Computed values

| compound | space group | functional | V/N [Å3/atom] | expt. |
|---|---|---|---|---|
| tetragonal VO2 | No. 119 | r²SCAN | 11.4 | VO2 (P21/c): volume 9.84 Å³/atom (diffraction) |